{"formula": "Zn2SeTe", "sg": "P-4m2, No. 115", "case": "+2% uniaxial strain along [110], other dimensions held", "xc": "PET-MAD-S 1.6+D3(BJ) (machine-learned potential)", "remark": "without LO-TO splitting", "highest zone-center phonon frequency [cm⁻¹]": 194}
{"formula": "GaCaLiAs2", "sg": "P3m1, No. 156", "case": "-1.2% biaxial strain in the (0001) plane", "xc": "PBE", "remark": "without LO-TO splitting", "highest zone-center phonon frequency [cm⁻¹]": 383}
{"formula": "B4PN3", "sg": "P-43m, No. 215", "xc": "GFN1-xTB (tight binding)", "remark": "without LO-TO splitting", "highest zone-center phonon frequency [cm⁻¹]": 1081}
{"formula": "NaCsCl2", "sg": "R-3m, No. 166", "case": "+1.5% biaxial strain in the (0001) plane", "xc": "PBE", "remark": "without LO-TO splitting", "highest zone-center phonon frequency [cm⁻¹]": 150}
{"formula": "WTiO5", "sg": "Amm2, No. 38", "xc": "PET-OMat-S (machine-learned potential)", "remark": "without LO-TO splitting", "highest zone-center phonon frequency [cm⁻¹]": 808}
{"formula": "rock-salt lithium iodide", "xc": "PBE", "remark": "without LO-TO splitting", "highest zone-center phonon frequency [cm⁻¹]": 122, "experimental value": "LiI (Fm-3m): highest zone-centre phonon = 144 cm⁻¹ (film, far-infrared transmission)"}
{"formula": "Ga4P3As", "sg": "P-4m2, No. 115", "case": "on the lattice of In4P3As", "xc": "r2SCAN", "remark": "without LO-TO splitting", "highest zone-center phonon frequency [cm⁻¹]": 292}
{"formula": "Sn8Pd5Au3", "sg": "Pm, No. 6", "xc": "MACE-MPA-0 (machine-learned potential)", "remark": "without LO-TO splitting", "highest zone-center phonon frequency [cm⁻¹]": 193}
{"formula": "marcasite-type osmium diantimonide", "case": "+2% uniaxial strain along [100]", "xc": "PBEsol", "remark": "without LO-TO splitting", "highest zone-center phonon frequency [cm⁻¹]": 231}
{"formula": "SnMgSi2O7", "sg": "C2, No. 5", "xc": "MACE-MPA-0 (machine-learned potential)", "remark": "without LO-TO splitting", "highest zone-center phonon frequency [cm⁻¹]": 1111}
{"formula": "ScSi2TaO8", "sg": "I-4m2, No. 119", "xc": "PBEsol", "remark": "without LO-TO splitting", "highest zone-center phonon frequency [cm⁻¹]": 1031}
{"formula": "TaS2 (tantalum disulfide)", "case": "two-dimensional crystal, +1% biaxial strain in its plane", "xc": "PBE", "remark": "without LO-TO splitting", "highest zone-center phonon frequency [cm⁻¹]": 383}
{"formula": "Sc3AlO6", "sg": "Cm", "xc": "MACE-MPA-0 (machine-learned potential)", "remark": "without LO-TO splitting", "highest zone-center phonon frequency [cm⁻¹]": 674}
{"formula": "nickeline (nickel arsenide)", "case": "-3% biaxial strain in the (0001) plane, other dimensions held", "xc": "PBE", "remark": "without LO-TO splitting", "highest zone-center phonon frequency [cm⁻¹]": 294}
{"formula": "InP (indium phosphide)", "case": "+1.6% uniaxial strain along [001]", "xc": "GFN1-xTB (tight binding)", "remark": "without LO-TO splitting", "highest zone-center phonon frequency [cm⁻¹]": 332, "experimental value": "unstrained InP (zinc blende, F-43m): highest zone-centre phonon = 302 cm⁻¹ (confocal micro-Raman)"}
{"formula": "wurtzite CdS", "sg": "P63mc", "xc": "PBEsol", "remark": "without LO-TO splitting", "highest zone-center phonon frequency [cm⁻¹]": 296, "experimental value": "CdS (F-43m): highest zone-centre phonon = 246 cm⁻¹ (film, 4.1 nm, 100 K, in situ resonant Raman)"}